- Ca2SnGeSe4 (space group P2/m, #10), neutral missing Sn atom, supercell size: 32 atoms, reference: pure elements: BEEF-vdW (remark: doubtful: it includes the strain energy of another functional's geometry) formation energy 1.4 eV
- Co, (0001)-oriented film, ~10 Å thick, outermost Co replaced by Fe: r2SCAN density of states within about 0.2 eV of the Fermi level 0.990 states/eV per atom, spin polarisation near the Fermi level -72.86 %, largest spin moment on one atom 2.898 μB
- Cu2Cr3AsS8 (space group R-3m), neutral S vacancy (next to 3 Cr and 1 Cu), 28-atom cell: HSE06 net spin moment of the cell 16.24 μB, largest spin moment on one atom 2.852 μB
- BaZn (space group Pm-3m, #221): r2SCAN density of states within about 0.2 eV of the Fermi level 0.745 states/eV per atom, mean Fermi velocity 6.337 10⁵ m/s
- LaIrZn (space group P-62m, #189): r2SCAN volume 21 Å³ per atom
- Pd4CuSn (010) (space group C2/m, #12), 8.6 Å thick film: BEEF-vdW work function 4.7 eV
- Ti3TaAl4 (space group C2/m), neutral H interstitial, 32-atom cell, from the pure elements: PBEsol formation energy -0.2 eV
- Co2V2O7 (space group C2/m): PBEsol volume 11 Å³ per atom [experimental value: Co2V2O7 (P21/c): volume = 11.71 Å³/atom (diffraction)]
- MnP-type NiGe (010), 5.1 Å thick film: r2SCAN surface energy 1.6 J/m²
- PbCdOCl2 (010) (space group P21/c, #14), 12.0 Å thick film: r²SCAN+rVV10 ionization potential 7.1 eV
- YSc2In3N6 (space group Pmmm), C substituting for N (next to 2 In and 4 Sc), 1 in 12: r2SCAN lattice constant a 3.293 Å, lattice constant b 4.669 Å, lattice constant c 9.914 Å, mean distance from the doped site to its 6 nearest neighbours 2.315 Å, change in volume per atom 0.886 %
- Ga2SiSe (space group I-42d), (110) surface, 8.0 Å film: LDA theoretical smallest direct gap 1.089 eV
- Ca2Zn3Ga4Sn (space group P-4m2, #115), neutral C at an interstitial site, 30-atom supercell: EV93 density of states within about 0.4 eV of the Fermi level 0.284 states/eV per atom
- CdHg2Zn3Se6 (space group Pmm2, #25), neutral missing Se atom (site 4 of 6), supercell size: 24 atoms, reference: pure elements: HSE06 (remark: doubtful: it includes the strain energy of another functional's geometry) formation energy 3.0 eV
- Nb6WIr (space group Amm2, #38): r2SCAN lattice constant a 4.572 Å, lattice constant b 6.488 Å, lattice constant c 9.198 Å
- Co3Si7 (space group Im-3m, #229): PBEsol formation energy -0.5 eV per atom